Simulation summary

HSE03 predicts that tantalum monoboride (TaB) in Cmcm ([100], [010] shear strain component = +3%) has a lowest ω_opt(Γ) (< 0 if imaginary) of 165.8 1/cm.

PBEsol gives WC-type MoN in P-6m2 (+0.75% shear strain between [1-100] and [11-20]) a lowest ω_opt(Γ) (< 0 if imaginary) of 507.0 1/cm.

r2SCAN gives Ga5N4P in R3m a lowest ω_opt(Γ) (< 0 if imaginary) of 68.90 1/cm.

r2SCAN predicts that CsCl in P63/mmc has a lowest ω_opt(Γ) (< 0 if imaginary) of 41.56 1/cm.

r2SCAN predicts that ordered Al1.5Ga0.5O3 in Pc (+1% axial strain in the [010] direction) has a lowest ω_opt(Γ) (< 0 if imaginary) of 168.9 1/cm, a mean clamped-ion dielectric constant of 3.440 and a directionally averaged long-wavelength refractive index of 1.855.

GFN1-xTB (tight binding) gives ordered Ge0.5Si2.5C in Amm2 (P = 4.5 GPa) a lowest ω_opt(Γ) (< 0 if imaginary) of 50.42 1/cm.

GFN1-xTB (tight binding) gives ordered Sn0.5Ge2.5C in Cmm2 (P = 8 GPa) (remark: doubtful: it relaxed to a cell whose proportions differ from the given one's by over 8%) a lowest ω_opt(Γ) (< 0 if imaginary) of 51.26 1/cm.

r2SCAN gives AuRhO2 in P63/mmc a lowest ω_opt(Γ) (< 0 if imaginary) of 44.89 1/cm.

r2SCAN predicts that In5AlAs2Sb4 in P3m1 ((0001) plane strained biaxially by -1%) has a lowest ω_opt(Γ) (< 0 if imaginary) of 24.50 1/cm.

PET-OMAD-S (machine-learned potential) gives Ag2CuSbTe4 in I-42m (+2% axial strain in the [100] direction) a lowest ω_opt(Γ) (< 0 if imaginary) of 31.96 1/cm.

PBEsol predicts that Ba3MgO in Pm-3m ((001) plane strained biaxially by -2%) has a lowest ω_opt(Γ) (< 0 if imaginary) of -64.07 1/cm.

PBEsol predicts that B2NP in P-4m2 ((001) plane strained biaxially by -2%) has a lowest ω_opt(Γ) (< 0 if imaginary) of 402.3 1/cm, an average lattice thermal conductivity at 300 K of 190.7 W m-1 K-1, a lattice thermal conductivity κ⊥ (normal to c) at 300 K of 191.4 W m-1 K-1, a κph ∥ c at 300 K of 189.2 W m-1 K-1 and an isotopically pure lattice thermal conductivity κ_pure at 300 K, averaged over x, y and z of 203.6 W m-1 K-1.

MACE-MPA-0+D3(BJ) (machine-learned potential) gives Li2TeI6 in P-31m a lowest ω_opt(Γ) (< 0 if imaginary) of 48.06 1/cm.

PET-OMat-S (machine-learned potential) predicts that Mg3Zn2O5 in R-3m has a lowest ω_opt(Γ) (< 0 if imaginary) of 87.39 1/cm, an average lattice thermal conductivity at 300 K of 6.973 W m-1 K-1, a lattice thermal conductivity κ⊥ (normal to c) at 300 K of 8.073 W m-1 K-1, a κph ∥ c at 300 K of 4.774 W m-1 K-1 and an isotopically pure lattice thermal conductivity κ_pure at 300 K, averaged over x, y and z of 7.122 W m-1 K-1.

HSE06 predicts that In2Al2AsSb3 in P-4m2 has a lowest ω_opt(Γ) (< 0 if imaginary) of 48.66 1/cm.

HSE06+D3(BJ) predicts that YHCl2 in P6_3/mmc has a lowest ω_opt(Γ) (< 0 if imaginary) of 27.89 1/cm.

PBEsol gives K4GaBr5 in I4 (+3% biaxial strain in the (001) plane) a lowest ω_opt(Γ) (< 0 if imaginary) of 28.95 1/cm, a mean clamped-ion dielectric constant of 3.034, a directionally averaged long-wavelength refractive index of 1.742 and a Δn (ne − no) of 0.040.

rVV10 gives Sb3AsS2Se4 in Cm a lowest ω_opt(Γ) (< 0 if imaginary) of 37.16 1/cm.

PET-OMAD-S (machine-learned potential) predicts that Ta8Al in I4/mmm (+1% biaxial strain in the (001) plane) has a lowest ω_opt(Γ) (< 0 if imaginary) of 47.68 1/cm.

r2SCAN gives TaMo6 in R-3m ((0001) plane strained biaxially by -2%) a lowest ω_opt(Γ) (< 0 if imaginary) of 157.7 1/cm.

PBEsol gives La2S2Te in Immm a lowest ω_opt(Γ) (< 0 if imaginary) of 27.21 1/cm.

LDA predicts that LaPtAsO6 in P312 (at the lattice parameters of LaPtSbO6) has a lowest ω_opt(Γ) (< 0 if imaginary) of 106.4 1/cm, a mean clamped-ion dielectric constant of 5.277, a directionally averaged long-wavelength refractive index of 2.297 and a Δn (ne − no) of -0.327.

Measurements on SnSe2 (P-3m1) find a thermal conductivity of 0.9 W/(m K) (single crystal, along c, 300 K, laser flash) and a thermal conductivity of 6.9 W/(m K) (single crystal, in the basal plane, 300 K, laser flash). rev-vdW-DF2 gives 1T-stannic selenide a lowest ω_opt(Γ) (< 0 if imaginary) of 119.5 1/cm, an average lattice thermal conductivity at 300 K of 4.875 W m-1 K-1, a lattice thermal conductivity κ⊥ (normal to c) at 300 K of 6.716 W m-1 K-1, a κph ∥ c at 300 K of 1.192 W m-1 K-1 and an isotopically pure lattice thermal conductivity κ_pure at 300 K, averaged over x, y and z of 4.947 W m-1 K-1.

r2SCAN predicts that SrCaZnAs2 in Cmc2_1 ((100) plane strained biaxially by +0.8%) has a lowest ω_opt(Γ) (< 0 if imaginary) of 78.30 1/cm.